Q: What does LAK give for NaLaHfZrO6 (F-43m) (on the lattice of NaLaHfTiO6) (remark: doubtful)?
A: The electron band mass is 2.10 m₀.

Task: estimate the GGA-PBEsol result for zinc-blende germanium carbide (F$\bar{4}$3m) (biaxially strained by +3% in the (001) plane).
Answer: harmonic average of the effective mass of holes over crystal directions 0.328 m₀, elastic strain energy 22.45 meV per atom and average in-plane stress (tensile positive) 9.761 GPa

Q: What does GGA-PBEsol give for Ti$_3$SiO$_8$ (C2/m)?
A: The mean atomic volume is 9.7 A^3/atom.

Q: What does r²SCAN give for an isolated sheet of tin monoxide?
A: The minimum optical phonon frequency ω$_{min}$ at the Γ point (imaginary modes negative) is 98.47 cm-1.

Task: estimate the GGA-PBE result for calcite-type GaBO3 (R-3c) (-1.5% biaxial strain in the (0001) plane) (remark: doubtful).
Answer: harmonic average of the effective mass of holes over crystal directions 1.803 m₀ and elastic strain energy 6.354 meV per atom

Q: What does GGA-PBEsol give for spinel sodium molybdate (-1% [001] uniaxial strain)?
A: The minimum optical phonon frequency ω$_{min}$ at the Γ point (imaginary modes negative) is 113.2 cm-1, the ⟨ε$_∞$⟩ is 2.947, the directionally averaged long-wavelength refractive index is 1.717 and the extraordinary minus ordinary refractive index is -0.005.
Measurements on unstrained Na2MoO4 (Fd-3m) find a refractive index of 1.714 (powder, at 589 nm, grain immersion).

Q: What does GGA-PBE give for CuPt-ordered GaAlAs$_2$?
A: The calculated bandgap energy is 0.67 eV.

Q: What does SevenNet-l3i5 (machine-learned potential) give for CoNiSi$_4$ (C2/m) (biaxially strained by -0.75% in the (001) plane)?
A: The elastic strain energy is 0.668 meV per atom and the average in-plane stress (tensile positive) is -1.082 GPa.

Task: estimate the MACE-MPA-0 (machine-learned potential) result for CaLu$_2$ZrCu$_4$ (R$\bar{3}$m) (+0.75% [0001] uniaxial strain).
Answer: elastic strain energy 0.244 meV per atom and σ (uniaxial, tension positive) 0.532 GPa

Task: estimate the GGA-PBEsol result for Al$_2$PSb (R3m) (at 2 GPa).
Answer: mean atomic volume 23.9 A^3/atom

Q: What does GGA-PBEsol give for W$_5$GeSi$_9$ (Imm2) (-3.6% [010] uniaxial strain)?
A: The maximum first-shell bond length around tungsten is 2.691 Å and the average strain perpendicular to the loading direction is 0.802 %.

Task: estimate the GLLB-SC result for YScGa$_4$N$_6$ (Cm) (biaxially strained by -2.4% in the (001) plane).
Answer: harmonic average of the effective mass of holes over crystal directions 1.389 m₀

Task: estimate the GGA-PBE result for CuHfN$_2$ (P3m1) (-4.5% [0001] uniaxial strain).
Answer: mean atomic volume 11.6 A^3/atom

Q: What does GGA-PBE give for Cr$_{10}$BGe$_6$ (P$\bar{3}$1m)?
A: The magnetic moment is 0.62 Bohr magnetons per atom.

Q: What does PBE+D3(BJ) give for TiZrS$_4$ (P3m1) (-0.75% [11$\bar{2}$0] uniaxial strain)?
A: The mean atomic volume is 20.3 A^3/atom.

Q: What does PET-OMAD-S (machine-learned potential) give for an isolated sheet of GaSc$_3$SeTe$_5$?
A: The ΔE$_f$ is -0.91 eV per atom.